compound  space group  system  theory  cell volume per atom [Å3/atom]  experiment
Ga1 In3 N4  Pm  -  DFT (LDA)  14.2  -
La2Lu2N3F3  Pm  -2% biaxial strain in the (001) plane  DFT (r2SCAN)  15.5  -
A15 trivanadium silicide  Pm-3n  at 8 gigapascals  PET-OMat-S (machine-learned potential)  12.5  V3Si (Pm-3n) at ambient pressure: volume 13.15 Å³/atom (diffraction)
Ba2 Fe1 O6 V1  P4/mmm  -  CHGNet 0.3.0 (machine-learned potential)  13.1  -
B2 Ca1 O6 Sn1  R-3  -  CHGNet 0.3.0 (machine-learned potential)  11.4  volume 10.96 Å³/atom (diffraction)
Al1 In2 N3  Cmc2_1  -2% axial strain in the [010] direction  DFT (PBEsol)  13.4  -
zirconium(IV) selenide  P2_1/c  -  DFT (PBEsol)  22.6  -
Y3Si6N11  P4bm  -  GFN1-xTB (tight binding)  12.9  -
TbAs  Fm-3m  -  DFT (PBEsol)  23.9  volume 24.69 Å³/atom (diffraction)
CsN2  I4/mmm  -  DFT (LDA)  23.1  -
S6 Sn2 Ta1  P-3m1  -  rev-vdW-DF2  21.7  -
Si4 Ta1 W1  C2/m  biaxially strained by -1.2% in the (010) plane  CHGNet 0.3.0 (machine-learned potential)  14.2  -
Hf2 O10 Zr3  I4/mmm  -  DFT (PBEsol)  10.7  -
Ge2 Si3  R-3m  biaxially strained by +1.5% in the (11-20) plane  Tersoff (force field)  21.5  -
Cs4 Ge3 S3  Fmm2  at 1 gigapascals  CHGNet 0.3.0 (machine-learned potential)  33.7  -
tetragonal caesium superoxide  I4/mmm  biaxially strained by -2% in the (001) plane  SCAN  21.9  unstrained CsO2 (I4/mmm): volume 24.55 Å³/atom (diffraction)